Simulation summary

Calculations on Mg6O5S [P2/m] (-2.25% uniaxial strain along [010]) with PBEsol yield a lattice constant a of 5.468 Å, a lattice constant b of 3.034 Å, a lattice constant c of 7.633 Å, a density of 3.382 g/cm³, a mean distance to the nearest neighbour of 2.121 Å and a shortest distance from Mg to its first shell of neighbours of 2.053 Å.

Calculations on orthorhombic AgInBi [Imm2, no. 44] (+2% uniaxial deformation along [010]) with PBEsol (remark: doubtful) yield an energy relative to the unstrained cell of 0.830 meV/atom.

With PBEsol, we obtain for monoclinic ordered Ba$_{0.5}$Ca$_{0.5}$Mg$_2$As$_2$ [P2/m, no. 10] ((001) in-plane biaxial strain of -0.8%) a volume of 25 Å³ per atom.

Calculations on trigonal TaMoCN [P3m1, no. 156] ([0001], [1$\bar{1}$00] shear strain component = +1.2%) with PBE yield a density of states within about 0.2 eV of the Fermi level of 0.278 states/eV per atom, a mean Fermi velocity of 3.537 10⁵ m/s, an energy relative to the unstrained cell of 1.202 meV/atom and a shear stress of 2.986 GPa.

With r2SCAN, we obtain for B2 TaRu [Pm$\bar{3}$m, no. 221] a volume of 16 Å³ per atom. In experiments on it, the volume is 16.19 Å³/atom (diffraction).

With LDA, we obtain for orthorhombic IrCu$_3$ [Cmmm, no. 65] (pressurized to 12 GPa) a density of states within about 0.2 eV of the Fermi level of 0.531 states/eV per atom and a mean Fermi velocity of 5.239 10⁵ m/s.

Calculations on tetragonal Co$_2$HfSi$_2$ [I4/mmm, no. 139] (+1.6% uniaxial deformation along [001]) with PET-OMAD-S (machine-learned potential) yield an energy relative to the unstrained cell of 2.456 meV/atom and a uniaxial stress, positive in tension of 3.795 GPa.

Calculations on Sc2FeAl3 [R-3m] (on the lattice of Lu2FeAl3) with PBE yield a magnetic moment of 0.3 μB per atom.

With PET-OMAD-S (machine-learned potential), we obtain for CsCl-type PdMg [Pm-3m] a volume of 16 Å³ per atom. When it is measured, the volume is 15.19 Å³/atom (diffraction).

With PBEsol, we obtain for rhombohedral ordered InGa$_{0.5}$Al$_{0.5}$Se$_3$ [R3, no. 146] a density of 5.772 g/cm³, a mean distance to the nearest neighbour of 2.558 Å, a lattice constant a of 6.678 Å, a lattice constant c of 17.88 Å and a mean distance from the Se site to its 4 nearest neighbours of 2.673 Å.

With WC, we obtain for monoclinic Ag$_2$Cu$_3$InSn$_2$ [Pm, no. 6] (pressurized to 1.5 GPa) a calculated band gap of 0.0 eV.

With optB88-vdW, we obtain for monoclinic KH$_2$PO$_3$S [Cm, no. 8] ((010) in-plane biaxial strain of +0.5%) a volume of 14 Å³ per atom. Measurements on unstrained KH2PO3S (Cm) find a volume of 14.40 Å³/atom (293 K, diffraction).